SevenNet-0 (machine-learned potential) predicts that Ni₃Hf₃Ge₂Si (P6̄2m, hexagonal) has a cell volume per atom of 15.0 Å^3/atom.
PET-OMat-S (machine-learned potential) gives ZnCr₄Mo (F4̄3m, cubic) a cell volume per atom of 12.9 Å^3/atom.
SevenNet-l3i5 (machine-learned potential) gives sodium niobate (NaNbO₃) (P4mm, tetragonal) a cell volume per atom of 13.1 Å^3/atom. In experiments on NaNbO3 (Pbcm), the volume is 11.89 Å³/atom (diffraction).
PBEsol gives Ti2As (Pnma) a cell volume per atom of 15.5 Å^3/atom.
r²SCAN predicts that Sc₂YTe₃ (P3̄m1, trigonal) has a cell volume per atom of 26.8 Å^3/atom.
PBEsol gives Cu₃NaS₂ (R3̄m, rhombohedral) a cell volume per atom of 16.2 Å^3/atom.
PBEsol predicts that La₂Ba₂O₅ (P2₁/c, monoclinic) has a cell volume per atom of 17.6 Å^3/atom.
PBEsol predicts that Pb₂GeTe₄ (P2₁/m, monoclinic) has a cell volume per atom of 31.7 Å^3/atom.